Task: estimate the DFT (r2SCAN) result for Ag3PS4 (Pmn21).
Answer: refractive index for light polarized along the a axis 2.521, refractive index n_b (E ∥ b) 2.521 and index of refraction for c-polarized light 2.572

Task: estimate the DFT (r2SCAN) result for Ba3SrY2Sb2O12 (R3).
Answer: ordinary refractive index 1.978 and index of refraction for c-polarized light 1.967

Q: What does DFT (r2SCAN) give for SrGeOS2 (P212121)?
A: The refractive index for light polarized along the a axis is 1.903, the refractive index n_b (E ∥ b) is 2.031 and the index of refraction for c-polarized light is 2.000.

Task: estimate the DFT (r2SCAN) result for wurtsalt ZnZrN2 (P3m1).
Answer: ordinary refractive index 2.911 and index of refraction for c-polarized light 2.623

Task: estimate the r2SCAN and r2SCAN+rVV10 result for Ag2ScGaSe4 (I-4).
Answer: ordinary refractive index 2.639 and index of refraction for c-polarized light 2.628

Task: estimate the r2SCAN and r2SCAN+rVV10 result for Cd5TeS4 (I-4m2).
Answer: ordinary refractive index 2.466 and index of refraction for c-polarized light 2.432

Q: What does DFT (r2SCAN) give for BaAgB3S6 (Cc)?
A: The RI for light linearly polarised in the direction θ = 15° (from z), φ = 180° (from x) is 1.844, the refractive index n_b (E ∥ b) is 2.255 and the RI for light linearly polarised in the direction θ = 75° (from z), φ = 0° (from x) is 2.274.

Task: estimate the r2SCAN and r2SCAN+rVV10 result for kaolinite (Al2Si2O5(OH)4).
Answer: RI for light linearly polarised in the direction θ = 87° (from z), φ = −148° (from x) 1.564, RI for light linearly polarised in the direction θ = 82° (from z), φ = −58° (from x) 1.570 and RI for light linearly polarised in the direction θ = 9° (from z), φ = 100° (from x) 1.579

Q: What does DFT (r2SCAN) give for BaCaGa4O8 (Imm2)?
A: The refractive index for light polarized along the a axis is 1.797, the refractive index n_b (E ∥ b) is 1.839 and the index of refraction for c-polarized light is 1.828.

Task: estimate the DFT (r2SCAN) result for SrIn(BF4)F2 (P1).
Answer: RI for light linearly polarised in the direction θ = 26° (from z), φ = −96° (from x) 1.520, RI for light linearly polarised in the direction θ = 66° (from z), φ = 59° (from x) 1.534 and RI for light linearly polarised in the direction θ = 80° (from z), φ = 153° (from x) 1.569

Q: What does r2SCAN and r2SCAN+rVV10 give for TeSe2 (C2)?
A: The RI for light linearly polarised in the direction θ = 69° (from z), φ = 180° (from x) is 3.625, the refractive index n_b (E ∥ b) is 3.629 and the RI for light linearly polarised in the direction θ = 21° (from z), φ = 0° (from x) is 4.616.

Q: What does DFT (r2SCAN) give for CaMg2CrN4 (Pmn21)?
A: The refractive index for light polarized along the a axis is 2.356, the refractive index n_b (E ∥ b) is 2.297 and the index of refraction for c-polarized light is 2.339.

Q: What does DFT (r2SCAN) give for KAg2PS4 (I-42m)?
A: The ordinary refractive index is 2.362 and the index of refraction for c-polarized light is 2.214.

Task: estimate the DFT (r2SCAN) result for Rb2O2H2SeCl4 (Cmc21).
Answer: refractive index for light polarized along the a axis 1.797, refractive index n_b (E ∥ b) 1.806 and index of refraction for c-polarized light 1.583

Q: What does DFT (r2SCAN) give for MgSnAsP (Cc)?
A: The RI for light linearly polarised in the direction θ = 87° (from z), φ = 0° (from x) is 2.931, the refractive index n_b (E ∥ b) is 2.935 and the RI for light linearly polarised in the direction θ = 3° (from z), φ = 180° (from x) is 3.044.

Task: estimate the DFT (r2SCAN) result for CsAsF4 (P21).
Answer: RI for light linearly polarised in the direction θ = 32° (from z), φ = 180° (from x) 1.440, refractive index n_b (E ∥ b) 1.462 and RI for light linearly polarised in the direction θ = 58° (from z), φ = 0° (from x) 1.502

Q: What does DFT (r2SCAN) give for hexagonal K2SiF6 (P63mc)?
A: The ordinary refractive index is 1.386 and the index of refraction for c-polarized light is 1.379.
When K2SiF6 (Fm-3m) is measured, the refractive index is 1.34 (at 589 nm) and the refractive index is 1.339 (single crystal, at 589 nm, 298 K).

Task: estimate the DFT (r2SCAN) result for AgGaTeSe (I212121).
Answer: refractive index for light polarized along the a axis 2.973, refractive index n_b (E ∥ b) 2.972 and index of refraction for c-polarized light 2.965

Task: estimate the DFT (r2SCAN) result for ZnAlON (Pca21).
Answer: refractive index for light polarized along the a axis 2.106, refractive index n_b (E ∥ b) 1.936 and index of refraction for c-polarized light 2.124

Task: estimate the DFT (r2SCAN) result for BaPtO3 (P63mc).
Answer: ordinary refractive index 1.966 and index of refraction for c-polarized light 2.519

Q: What does DFT (r2SCAN) give for RbLiCrO4 (P31c)?
A: The ordinary refractive index is 1.637 and the index of refraction for c-polarized light is 1.647.

Q: What does r2SCAN and r2SCAN+rVV10 give for Ag2In2TeS3 (C2)?
A: The RI for light linearly polarised in the direction θ = 63° (from z), φ = 180° (from x) is 2.696, the refractive index n_b (E ∥ b) is 2.716 and the RI for light linearly polarised in the direction θ = 27° (from z), φ = 0° (from x) is 2.758.

Q: What does r2SCAN and r2SCAN+rVV10 give for AgAlSe2 (P-4m2)?
A: The ordinary refractive index is 2.439 and the index of refraction for c-polarized light is 2.549.
As measured, AgAlSe2 (chalcopyrite, I-42d) has a refractive index of 2.47.

Q: What does DFT (r2SCAN) give for C4H6ClLiN2 (Pca21)?
A: The refractive index for light polarized along the a axis is 1.502, the refractive index n_b (E ∥ b) is 1.586 and the index of refraction for c-polarized light is 1.442.